First-principles data

We ran DFT (PBEsol) on PdCuSb4 (space group #123) and found that its volume is 23.2 Å³ per atom. We ran r2SCAN+D3(BJ) on TaRe3S5Te3 (space group #156) and found that its volume is 20.3 Å³ per atom. When LaPd4Al3 (space group #166) is calculated with PET-OMat-S (machine-learned potential), the volume is 18.0 Å³ per atom. We ran r2SCAN+rVV10 on C26H18N4Ni (space group #36) (under 6 GPa pressure) and found that its volume is 7.5 Å³ per atom. In the lab, C26H18N4Ni (Cmc21) at ambient pressure shows a volume of 9.38 Å³/atom (150 K, diffraction). We ran rVV10 on C12H4P2Se2 (space group P-1) and found that its volume is 14.0 Å³ per atom. When La4Co2ZnCd2 (space group Pm) (-1.5% biaxial strain in the (001) plane) is calculated with MACE-MPA-0 (machine-learned potential), the volume is 24.9 Å³ per atom. We ran DFT (PBEsol) on MgCr5S8 (space group #216) and found that its volume is 17.8 Å³ per atom. We ran rev-vdW-DF2 on ordered CGe0.5Si0.5 (space group #160) (under 4 GPa pressure) and found that its volume is 11.6 Å³ per atom.